[PET-OMat-S (machine-learned potential)] CoRhAs2 (P21/m): mean atomic volume = 15 Å3/atom
[SevenNet-0 (machine-learned potential)] CsCoF3 (P63/mmc): mean atomic volume = 20 Å3/atom; vs experimental value: CsCoF3 (R-3m): volume = 16.69 Å³/atom (diffraction)
[r2SCAN] beta-Tm2Si2O7 (remark: not the ground state): mean atomic volume = 13 Å3/atom; vs experimental value: volume = 12.69 Å³/atom (293 K, diffraction)
[EAM (force field)] AgCuAl4 (P3m1): mean atomic volume = 16 Å3/atom
[r²SCAN+D3(BJ)] HfBiTe (R-3m): mean atomic volume = 30 Å3/atom
[PBEsol] Ga6AsP5 (R3): mean atomic volume = 20 Å3/atom
[r2SCAN] Zr2TaSi2 (P4/mbm): mean atomic volume = 18 Å3/atom
[HSE06] Ag2GeS2Te (Imm2): mean atomic volume = 26 Å3/atom
[PET-MAD-S 1.6 (machine-learned potential)] ZrCuSn (P-6m2): mean atomic volume = 19 Å3/atom
[PET-MAD-S 1.6 (machine-learned potential)] Cs2AgBiI2Br4 (I4/mmm): mean atomic volume = 39 Å3/atom
[rVV10] Li2UBr6 (P-31c) (remark: not the ground state): mean atomic volume = 29 Å3/atom
[PBEsol] Zr5Ru4Cu (P4/mmm): mean atomic volume = 17 Å3/atom
[SevenNet-l3i5 (machine-learned potential)] ScNb2Si2 (P4/mbm): mean atomic volume = 17 Å3/atom
[PET-MAD-S 1.6 (machine-learned potential)] Sr3YZn4 (P4/mmm): mean atomic volume = 27 Å3/atom
[PBEsol] ZrTiSi (I4/mmm): mean atomic volume = 17 Å3/atom
[MACE-MPA-0 (machine-learned potential)] ordered Cs0.5K0.5InO (P1): mean atomic volume = 28 Å3/atom
[SevenNet-l3i5 (machine-learned potential)] FeIr2Ni (I-4m2): mean atomic volume = 13 Å3/atom
[r²SCAN+SOC] CaMgLaAg (P4mm): mean atomic volume = 29 Å3/atom
[HSEsol] Na2PdZnO4 (P2/m): mean atomic volume = 11 Å3/atom
[PET-MAD-S 1.6 (machine-learned potential)] Hf2CSb (R-3m): mean atomic volume = 17 Å3/atom
[LDA] ordered Zr0.25Ti0.75Te2 (R-3m): mean atomic volume = 27 Å3/atom
[PBEsol] CdHfN2 (P3m1): mean atomic volume = 13 Å3/atom
[r2SCAN] ErTiSi (P4/nmm) (remark: doubtful): mean atomic volume = 21 Å3/atom
[WC] PdZnF6 (R-3): mean atomic volume = 12 Å3/atom; vs experimental value: volume = 12.10 Å³/atom (diffraction)